Calculations on ordered ZnTe0.5Se0.5 (R3m, #160) with r2SCAN+rVV10 and r2SCAN (remark: signs depend on the cell's orientation) yield a piezoelectric constant e15 of 0.02 C/m², a piezoelectric constant e22 of 0.05 C/m², a piezoelectric constant e31 of 0.05 C/m² and a piezoelectric constant e33 of 0.01 C/m².
Calculations on InGaTeO6 (P-31c, #163) with r2SCAN yield an average on-site force constant of In of 211 N/m, an average on-site force constant of Ga of 298 N/m, an average on-site force constant of Te of 767 N/m and an average on-site force constant of O of 249 N/m.
With PBEsol+U, we obtain for CaRuO3 (P6322, #182) (remark: signs depend on the cell's orientation) a piezoelectric constant e14 of 0.04 C/m², a piezoelectric constant e25 of 0.03 C/m² and a piezoelectric constant e36 of -0.17 C/m².
With r2SCAN+rVV10, we obtain for plumboselite (Pb3O2(SeO3)) a r.m.s. amplitude of vibration of oxygen parallel to the a axis at 298 K of 0.122 Å, a b-axis RMS displacement of O at 298 K of 0.130 Å and a r.m.s. amplitude of thermal vibration of O along the c-axis at T = 298 K of 0.129 Å.
With r2SCAN+rVV10, we obtain for PdS2 (C2/m, #12) (at 600 kelvin) a median v_g of heat-carrying phonons along the direction of lowest κ of 1.2 km s⁻¹ and a median relaxation time τ of the heat carriers in the most thermally resistive direction of 18 ps.
With HSE06 with spin–orbit coupling, we obtain for holes in Ag3SiP7 (P21/m) a maximum S²σ/τ at 300 K of 6.7 ×10¹⁰ W/(m K² s), a maximum S²σ/τ at 600 K of 17 ×10¹⁰ W/(m K² s) and a maximum S²σ/τ at 900 K of 31 ×10¹⁰ W/(m K² s).
Calculations on AgTeSe3 (C2/m, #12) with r2SCAN with spin–orbit coupling (remark: The undoped crystal's own electrons and holes change the coefficient by 10 μV/K or more up to 10²⁰ per cm³ at 300 K, up to 10²⁰ at 600 K and up to 10²¹ at 900 K, and the second set's often at heavier doping and lower temperature too. Those values, of which some even have their sign reversed, hang on the overlap, and on giving electrons and holes the same relaxation time. r2SCAN can close a real gap. HSE06 gives these bands a gap of 0.16 eV) yield a n_i(300 K) of 5e+19 per cm³, a n_i(600 K) of 1e+20 per cm³ and a n_i(900 K) of 1.7e+20 per cm³.
Calculations on B3AsO6 (C2) (at 300 K) with r2SCAN yield a frequency at which the normalised accumulated lattice thermal conductivity for 100 nm crystallites reaches 50% of 125 1/cm and a frequency at which the normalised accumulated lattice thermal conductivity for 100 nm crystallites reaches 90% of 545 1/cm.
With r2SCAN, we obtain for LaIn3 (Pm-3m, #221) a plasma frequency of 6.0 eV, an RMS Fermi speed of 0.79 ×10⁶ m/s, a DOS at E_F summed over both spin channels of 0.58 per eV per atom, an EPC constant λ of 0.58, a transport electron-phonon coupling constant of 0.58 and a phonon energy at which the cumulative transport electron-phonon coupling reaches half its total of 9.3 meV. Experiment gives it an electron–phonon coupling constant of 0.44 (by McMillan's formula, from Tc and heat capacity).
Calculations on LaCuFeO4(O2) (P1, #1) with r2SCAN+U and HSE06 yield a maximum e_33 over all directions of 0.80 C/m², a longitudinal d_max of 12.0 pC/N, a maximum shear piezoelectric charge constant of 24.2 pC/N, a magnitude of the piezoelectric charge constant under hydrostatic pressure of 7.2 pC/N, a largest longitudinal piezoelectric voltage constant of 100 mV m/N and a max. coupling kt² of 6.1 %.
With r2SCAN, we obtain for Bi2Cu2O2SeS (P4mm, #99) a frequency of the highest polar LO mode of 504 1/cm.
With HSE06 with spin–orbit coupling, we obtain for negative charge carriers (e⁻) in beta-LiRhO2 a Seebeck coefficient S at T = 300 K and doping concentration 1e+18 cm⁻³ of -652 uV/K, a Seebeck coefficient S at T = 300 K and doping concentration 1e+19 cm⁻³ of -454 uV/K, a Seebeck coefficient S at T = 300 K and doping concentration 1e+20 cm⁻³ of -260 uV/K and a Seebeck coefficient S at T = 300 K and doping concentration 1e+21 cm⁻³ of -98 uV/K.
Calculations on ordered Hg0.5Zn0.5S (Cm, #8) with r2SCAN yield a maximum e_33 over all directions of 0.51 C/m², a longitudinal d_max of 7.7 pC/N, a maximum shear piezoelectric charge constant of 14.4 pC/N, a magnitude of the piezoelectric charge constant under hydrostatic pressure of 0.5 pC/N, a largest longitudinal piezoelectric voltage constant of 58.2 mV m/N and a max. coupling kt² of 1.8 %.
With r2SCAN with spin–orbit coupling, we obtain for Ca2AsI (R-3m, #166) an intrinsic Seebeck coefficient at 900 K of -748 uV/K.
Calculations on CaCrP2O7 (P-1, #2) with r2SCAN+U (remark: without LO-TO splitting) yield a highest phonon wavenumber at q = 0 (without LO–TO splitting) of 1173 1/cm.
With r2SCAN, we obtain for monoclinic ZnWO4 (at 300 kelvin) a median mean free path (MFP) of heat-conducting phonons of 12 nm, a v_median of heat-carrying phonons of 2.6 km s⁻¹ and a median lifetime of heat-carrying phonons of 4.9 ps.